First-principles data

K2TaBr6 (I4/mmm) by r2SCAN+rVV10 => cell volume per atom 31.2 A^3/atom
Pt1 S1 Sn1 (Pca2_1, No. 29) by GGA-PBE => cell volume per atom 19.9 A^3/atom
Na3Sr2Bi5Ni2O18 (Cm) by r2SCAN+U => cell volume per atom 14.5 A^3/atom
Ca1 Sn1 Zn1 (P6_3/mmc, No. 194) by r²SCAN => cell volume per atom 25.1 A^3/atom [lab value: Ca1 Sn1 Zn1 (P63mc): volume = 23.86 Å³/atom (diffraction)]
magnesium aluminum oxide spinel by r²SCAN => cell volume per atom 9.4 A^3/atom [lab value: volume = 9.45 Å³/atom (diffraction)]
Ni1 Sc2 Si2 (C2/m, No. 12) by r²SCAN => cell volume per atom 16.1 A^3/atom
LaTiTaO6 (P312) by r²SCAN => cell volume per atom 13.5 A^3/atom
CaHg(CO3)2 (R-3) by r²SCAN => cell volume per atom 12.3 A^3/atom
U4P5S3 (I4mm) by r²SCAN => cell volume per atom 20.1 A^3/atom
Cu3 O4 (P4/m, No. 83) by r²SCAN => cell volume per atom 12.5 A^3/atom
Bi1 F6 Ni1 (R-3, No. 148) by r2SCAN+U => cell volume per atom 14.3 A^3/atom
LaNi2Al2 (P-3m1) by r²SCAN => cell volume per atom 19.0 A^3/atom